First-principles data

PBEsol predicts that a 2D sheet of ScAsSe2Te (same cell size and shape as ScSbSe2Te) (remark: without LO-TO splitting) has a highest Γ-point phonon frequency of 258 cm-1. r2SCAN predicts that ordered Ta0.4Nb0.6N (No. 187) ((0001) in-plane biaxial strain of -0.75%) (remark: without LO-TO splitting) has a highest Γ-point phonon frequency of 638 cm-1. PBEsol gives ordered InP0.25Sb0.75 (No. 115) (remark: without LO-TO splitting) a highest Γ-point phonon frequency of 267 cm-1. Stillinger-Weber (force field) predicts that Cd3SSeTe (No. 156) ((0001) in-plane biaxial strain of +1.5%) (remark: without LO-TO splitting) has a highest Γ-point phonon frequency of 342 cm-1. LDA gives ordered CdS0.5Te0.5 (No. 115) (remark: without LO-TO splitting) a highest Γ-point phonon frequency of 270 cm-1. MEAM (force field) gives MnFe5Co (No. 8) (remark: without LO-TO splitting) a highest Γ-point phonon frequency of 294 cm-1. PET-OMAD-S (machine-learned potential) predicts that ZrTi6N7 (C2/m) (remark: without LO-TO splitting) has a highest Γ-point phonon frequency of 617 cm-1. PBEsol gives BaPbSn2O6 (No. 25) (remark: without LO-TO splitting) a highest Γ-point phonon frequency of 682 cm-1. PBE predicts that β-potassium bismuth disulfide (same cell size and shape as TlBiS2) (remark: without LO-TO splitting) has a highest Γ-point phonon frequency of 244 cm-1. MACE-MPA-0 (machine-learned potential) gives Zr2CN (P4/mmm) (-3% uniaxial strain along [001]) (remark: without LO-TO splitting) a highest Γ-point phonon frequency of 487 cm-1. PBEsol predicts that nitratine (NaNO3) (R-3c) (+1.5% biaxial strain in the (0001) plane) (remark: without LO-TO splitting) has a highest Γ-point phonon frequency of 1409 cm-1. Measurements on NaNO3 (R-3c) find a highest zone-centre phonon of 1384 cm⁻¹ (powder, film, micro-Raman). PBE+D3(BJ) predicts that ordered AlP0.5As0.5 (No. 160) (remark: without LO-TO splitting) has a highest Γ-point phonon frequency of 425 cm-1. MACE-MPA-0 (machine-learned potential) gives a 2D sheet of ZrSnS4 (-1% in-plane uniaxial strain perpendicular to the shortest lattice vector) (remark: without LO-TO splitting) a highest Γ-point phonon frequency of 301 cm-1. PET-OMat-S+D3(BJ) (machine-learned potential) predicts that ordered In0.75Ga0.25Se (No. 156) (remark: without LO-TO splitting) has a highest Γ-point phonon frequency of 253 cm-1. PBE+D4 gives In4P2AsSb (P-4m2) (remark: without LO-TO splitting) a highest Γ-point phonon frequency of 305 cm-1. PET-OMat-S (machine-learned potential) gives ZrNbCN (No. 123) (remark: without LO-TO splitting) a highest Γ-point phonon frequency of 551 cm-1. PBEsol gives zinc orthosilicate phase II (remark: without LO-TO splitting) a highest Γ-point phonon frequency of 909 cm-1. LDA gives caesium iodide (No. 225) (remark: without LO-TO splitting) a highest Γ-point phonon frequency of 74 cm-1. Experimentally, CsI (Pm-3m) has a highest zone-centre phonon of 63.71 cm⁻¹ (measured phonon dispersion). SevenNet-0 (machine-learned potential) gives ordered Sn0.375Si0.625 (No. 160) (remark: without LO-TO splitting) a highest Γ-point phonon frequency of 414 cm-1. PBEsol gives Ni2AuSn (No. 225) (remark: without LO-TO splitting) a highest Γ-point phonon frequency of 199 cm-1. GFN1-xTB (tight binding) gives ordered CGe2.5Si2.5 (No. 156) (remark: without LO-TO splitting) a highest Γ-point phonon frequency of 760 cm-1. PBEsol predicts that BaPbTi2O6 (No. 107) (remark: without LO-TO splitting) has a highest Γ-point phonon frequency of 786 cm-1. PBEsol predicts that scandium orthoaluminate (No. 161) (pressurized to 6 GPa) (remark: without LO-TO splitting) has a highest Γ-point phonon frequency of 735 cm-1. PET-OMat-S (machine-learned potential) gives Ag2Al3 (No. 164) (remark: without LO-TO splitting) a highest Γ-point phonon frequency of 271 cm-1. PBE gives antifluorite dilithium selenide ((110) in-plane biaxial strain of +1%) (remark: without LO-TO splitting) a highest Γ-point phonon frequency of 335 cm-1. PBE gives Ga5YN6 (No. 156) (remark: without LO-TO splitting) a highest Γ-point phonon frequency of 717 cm-1. LDA gives Si2CGe (P3m1) (remark: without LO-TO splitting) a highest Γ-point phonon frequency of 720 cm-1. PET-OMat-S (machine-learned potential) predicts that Fe2Pt3Ni3 (No. 47) (remark: without LO-TO splitting) has a highest Γ-point phonon frequency of 230 cm-1. SevenNet-0 (machine-learned potential) predicts that ordered Ta0.5Nb0.5O2 (No. 65) (remark: without LO-TO splitting) has a highest Γ-point phonon frequency of 601 cm-1. PBEsol predicts that Al2NP (No. 160) (+3% biaxial strain in (0001), no Poisson relaxation) (remark: without LO-TO splitting) has a highest Γ-point phonon frequency of 621 cm-1. PET-OMat-S+D3(BJ) (machine-learned potential) gives cubic gallium(III) antimonide ((110) in-plane biaxial strain of +0.75%) (remark: without LO-TO splitting) a highest Γ-point phonon frequency of 220 cm-1. Measurements on unstrained GaSb (zinc blende, F-43m) find a highest zone-centre phonon of 225.6 cm⁻¹ (Raman scattering). r2SCAN gives NaLuO2 (R-3m) (remark: without LO-TO splitting) a highest Γ-point phonon frequency of 510 cm-1.